Calculated properties

We ran r2SCAN+rVV10 on Bi₂Sn₅I₁₀ (R3̄m) and found that its atomic volume is 40 Å^3/atom.
When potassium carbodiimide (C2/m) is calculated with r2SCAN+rVV10, the theoretical direct band gap is 3.91 eV.
When Mn₂CoNi₂ (I4/mmm) is calculated with r2SCAN, the max. atomic moment is 3.43 μ_B, the magnetic polarization J is 1.99 T, the absolute spin polarisation at the Fermi level is 18 % and the energy by which FM order is favored over the best competing order is 11 meV per magnetic atom.
We ran r2SCAN+U on Mn3Cr3O8 (C2/m) and found that its density is 4.90 g/cm³ and its formation energy with respect to competing phases is 10 meV per atom.
We ran r2SCAN on Pt3Ge (P4/mbm) and found that its modulus of elasticity in shear is 64 GPa and its Young's modulus E is 175 GPa.
When Ni3V2O8 (R-3m) is calculated with r2SCAN+U, the atomic volume is 11 Å^3/atom. When Ni3V2O8 (Cmce) is measured, the volume is 10.65 Å³/atom (diffraction).
When HfRuTe (F4̄3m) is calculated with r2SCAN, the theoretical energy band gap is 0.5 eV.
When europium(II) metaborate (Pbcn) is calculated with r2SCAN, the density is 4.62 g/cm³, the formation energy with respect to competing phases is 11 meV per atom and the cohesive energy (E_coh) is 6.57 eV/atom. Measurements on EuB2O4 (Pbcn) find a density of 4.61 g/cm³.
We ran r2SCAN+rVV10 on Cu₃Ni₂S₁₂ (P2/m) and found that its formation energy with respect to competing phases is 39 meV per atom and its density of states at the Fermi level is 0.35 per eV per atom.
We ran r2SCAN+rVV10 on CdFe₂S₄ (I4̄) and found that its max. atomic moment is 3.39 μ_B, its magnetic polarization J is 0.00 T and its energy by which FM order is favored over the best competing order is -526 meV per magnetic atom.
When HgMn4Te4 (I4/mmm) (transition: Néel) is calculated with r2SCAN linear response, the Curie-Weiss temperature from linear response is -1840 K, the linear-response magnon bandwidth W is 114 meV and the spin-wave velocity vsw from linear-response theory is 34.4 km s⁻¹.
When molybdenum(II) chloride (P1̄) is calculated with r2SCAN+U+rVV10, the formation energy from the elements is -1.0 eV/atom. Experiment gives MoCl2 (amorphous) a formation enthalpy of -288 kJ/mol, or -0.995 eV/atom (298 K).
We ran r2SCAN on Ti₇O₉ (C2/m) and found that its max. atomic moment is 0.49 μ_B, its magnetic polarization J is 0.00 T and its absolute spin polarisation at the Fermi level is 0.0 %.
We ran HSE06 on gallium antimonate (P2₁/c) and found that its theoretical energy band gap is 3.1 eV.
We ran PBE on KAuI₃ (C2/m) and found that its net spin moment is 0.0 μ_B/atom.
When Hg3F2 (Cmce) is calculated with r2SCAN+D4, the formation energy from the elements is -1.1 eV/atom.
We ran DD-r2SCANH on Ca₄OCl₆ (P6₃mc) and found that its theoretical energy band gap is 8.6 eV.
We ran r2SCAN+rVV10 on Sn2ClF7 (P4mm) and found that its bulk modulus is 37 GPa.
When Mn₂Mo₃O₈ (R3m) is calculated with r2SCAN+U, the atomic volume is 12 Å^3/atom. As measured, Mn2Mo3O8 (P63mc) has a volume of 11.50 Å³/atom (diffraction).
When ThI₂Br₂ (Imma) is calculated with HSE06, the theoretical direct band gap is 3.50 eV.
When Mg2AlNbO6 (R3) is calculated with PBE, the formation energy from the elements is -2.8 eV/atom.
We ran r2SCAN+rVV10 on beryllium nitride (R3m) and found that its density is 2.71 g/cm³, its formation energy with respect to competing phases is 53 meV per atom and its cohesive energy (E_coh) is 5.46 eV/atom. As measured, Be3N2 (α, Ia-3) has a density of 2.709 g/cm³ (pycnometric).
When CaNi2CuIn2 (P6/mmm) is calculated with r2SCAN, the formation energy from the elements is -0.2 eV/atom.
We ran r2SCAN on KAu2As4 (Fddd) (no spin) and found that its theoretical energy band gap is 0.0 eV.
We ran PBE on NaTlSe2 (I-42d) (no spin) and found that its formation energy from the elements is -0.6 eV/atom.
We ran r2SCAN+U on Cs₂NiFeO₄ (I4̄) and found that its formation energy from the elements is -1.4 eV/atom.
When NH₄PI₄ (P1̄) is calculated with r2SCAN+D4, the net spin moment is 0.0 μ_B/atom.
When RbCo₂TeO₆ (P312) is calculated with r2SCAN+rVV10, the modulus of elasticity in shear is 30 GPa and the Young's modulus E is 79 GPa.
When YPt₂Cu₃ (Imm2) is calculated with r2SCAN, the density is 11.73 g/cm³, the cohesive energy (E_coh) is 5.11 eV/atom and the density of states at the Fermi level is 0.22 per eV per atom.
When AgMnF3 (I4/mcm) is calculated with r2SCAN+U, the atomic volume is 13 Å^3/atom.
When Tl2WO4 (C2) is calculated with r2SCAN+rVV10, the net spin moment is 0.0 μ_B/atom.
We ran an optimally tuned hybrid with spin-orbit coupling on disodium hexafluorozirconate (P3̄1m) and found that its theoretical energy band gap is 13.0 eV.